Simulation summary

Compound, Symmetry, Case, Method, Remark, Calculated band gap Eg [eV], experiment
trigonal Zr2S3Se, "P3m1, No. 156", -, optB88-vdW, -, 0.53, -
cubic SrH2 (strontium hydride), "Fm-3m, No. 225", -, GGA-PBEsol, -, 0.49, -
trigonal Pb3S2Se, "P-3m1, No. 164", +0.75% axial strain in the [0001] direction, GGA-PBEsol, doubtful: the gap is so narrow that the bands may be crossed or inverted, 0.13, -
trigonal InGaN2, "P3m1, No. 156", -1.5% axial strain in the [11-20] direction, HSE06@PBE, -, 1.31, "In0.5Ga0.5N (alloy, wurtzite, P63mc): band gap = 1.75 eV (film, 295 K, optical absorption)"
baddeleyite titanium dioxide, -, -, GW (G0W0 from PBEsol), -, 3.70, "TiO2 (anatase, I41/amd): band gap = 3.3 eV (powder, UV-vis diffuse reflectance)"
layered LiTiO2, "R-3m, No. 166", -, WC, -, 0.00, -
tetragonal In3Ga2As5, "I-4m2, No. 119", -, HSE03, -, 0.20, -
NbMoS3Se, -, "sheet, biaxial strain ε∥ = +1%", AM05, -, 0.00, -
cubic RuTe2 (ruthenium ditelluride), "Pa-3, No. 205", "biaxially strained by +3% in the (001) plane, cell otherwise fixed", B3LYP, "doubtful: the step to a band edge, which was taken from another method's bands, may not hold here", 1.40, "unstrained RuTe2 (Pa-3): band gap = 0.39 eV (single crystal, optical absorption)"
monoclinic In2GaAlO6, "Cm, No. 8", strained +2.25% in shear between [100] and [010], GGA-PBEsol, -, 1.41, -
monoclinic CdHgZn2S4, "Cm, No. 8", (100) plane strained biaxially by -2%, GGA-PBEsol, -, 0.75, -
wurtzite lithium fluoride, "P6_3mc, No. 186", -, r²SCAN+D3(BJ), -, 8.49, "LiF (NaCl structure, Fm-3m): band gap = 13.6 eV"